FeNiTi2O6 (space group R3), +2% biaxial strain in the (0001) plane | HSE06 | magnetization M 0.6 μB per atom
LuFe₁₀Si₂ (space group No. 71) | PBE | cell volume per atom 12 Å³/atom
Ta2NbMoCo8 (space group P3m1), +2.4% biaxial strain in the (0001) plane | PET-OMat-S (machine-learned potential) | strain energy Es 16.81 meV atom⁻¹ | mean in-plane stress (negative in compression) 8.459 GPa
K3NaCr2O8 (space group P-3m1) | PBEsol | a 5.823 Å | c-axis lattice parameter 7.485 Å | density 2.813 g cm⁻³ | average distance from each atom to its closest neighbor 1.915 Å | shortest Cr nearest-neighbour distance 1.627 Å | maximum distance from Cr to its first-shell neighbors 1.654 Å; vs observed: a = 5.857, c = 7.521 Å (X-ray diffraction), density 2.767 g/cm³ (hexagonal)